* ordered Co$_2$Hf$_{0.5}$Zr$_{0.5}$Si$_2$(010) slab (No. 12), t$_{film}$ = 7.4 Å: DFT-r2SCAN (remark: doubtful: it includes the strain energy of another functional's geometry) surface energy per unit area 2.8 J/m2
* wurtzite GaAs(11-20) slab, t$_{film}$ = 8.1 Å: RPBE ionisation energy 5.0 eV [experiment: GaAs (F-43m): ionisation energy = 5.5 eV (photoemission threshold)]
* ordered In$_{0.5}$Ga$_{0.5}$N (No. 115), neutral Va$_\text{In}$ center, 32-atom supercell: DFT-PBE net μ$_{spin}$ per cell 3.001 Bohr magnetons, largest atomic spin magnetic moment 0.430 Bohr magnetons
* Al$_2$O$_3$(0001) slab (No. 152), t$_{film}$ = 11.0 Å: DFT-r2SCAN electron affinity χ 3.1 eV [experiment: Al2O3 (amorphous): electron affinity = 3 eV]
* GeO2 (Pa-3), (001) surface, 9.5 Å film: DFT (LDA) electron affinity χ 5.9 eV
* Ni$_2$B(101) slab (No. 140), t$_{film}$ = 8.1 Å: DFT (LDA) DOS within ~0.2 eV of E$_F$ 0.634 states/eV per atom
* ZrSe$_2$ (No. 164), P$_\text{Se}$ center, +0.75% biaxial strain in the (0001) plane, 1/18 doping: SevenNet-0+D3(BJ) (machine-learned potential) substitution energy 1.4 eV
* alpha-GeTe (R3m): DFT-PBEsol (remark: doubtful: the k-points may have missed a band edge, or a crossing of bands) calculated bandgap energy 0.5 eV [experiment: band gap = 0.6 eV (distorted rock salt)]
* CuGaS$_2$ (No. 166), Ge$_\text{Ga}$ center, substituted fraction x = 1/7: DFT-r2SCAN unit-cell parameter a 3.534 Å, c-axis lattice parameter 17.39 Å, mean dopant-site bond length (CN = 6) 2.551 Å, change in cell volume per atom 0.468 %
* MnPS$_3$, atomically thin sheet: HSE03 electron affinity χ 4.5 eV
* SrTe, (110)-cut slab, thickness t ≈ 9 Å: DFT-HSE06 calculated bandgap energy 2.5 eV
* NbWSi$_4$(100) slab (No. 12), t$_{film}$ = 4.0 Å: DFT-r2SCAN DOS within ~0.2 eV of E$_F$ 0.776 states/eV per atom
* Ba$_4$Pt$_2$LiAuAs$_4$ (No. 44): DFT-PBEsol ΔH$_f$ -1.0 eV atom⁻¹
* Cs2Se3 (Cmc21), (100) surface, 16.2 Å film: PW91 ionisation energy 4.4 eV
* Ca3SiO (Imma): DFT-PBEsol ΔH$_f$ -1.6 eV atom⁻¹
* SnGeSi$_4$(010) slab (No. 44), 6.0 Å layer with hydrogen surface passivation: DFT-r2SCAN electron affinity χ 3.1 eV
* ordered Mg$_{0.25}$Cd$_{0.5}$Zn$_{0.25}$Te$_{0.5}$Se$_{0.5}$ (No. 1): DFT-PBE ΔH$_f$ -0.7 eV atom⁻¹
* wurtzite CdS(11-20) slab, t$_{film}$ = 8.4 Å: PBE0@PBE calculated bandgap energy 3.4 eV [experiment: bulk CdS (P63mc): band gap = 2.5 eV (298 K)]
* ZnCd$_2$Hg$_3$S$_3$Te$_3$ (No. 8): DFT-r2SCAN volume per atom 29 Å3/atom
* MoGeSi(110) slab (No. 107), t$_{film}$ = 7.0 Å: MACE-MPA-0 (machine-learned potential) surface energy per unit area 1.6 J/m2
* SnPbSSe (No. 160), neutral Va$_\text{Sn}$ center, 28-atom cell, μ$_i$ = μ$_i$(pure element): DFT (LDA) (remark: doubtful: it includes the strain energy of another functional's geometry) formation energy 1.7 eV
* Al4As3Sb (R3m), C substituting for As (site 2 of 3), 1 in 12: DFT-PBE unit-cell parameter a 4.058 Å, c-axis lattice parameter 40.47 Å, mean dopant-site bond length (CN = 4) 2.053 Å, change in cell volume per atom -4.418 %
* TiSe$_2$, atomically thin sheet: DFT-PBEsol WF 5.4 eV
* NaPd$_3$O$_4$ (No. 223), neutral Pd$_\text{Na}$ center, 32-atom cell, μ$_i$ = μ$_i$(pure element): DFT-PBE formation energy 4.1 eV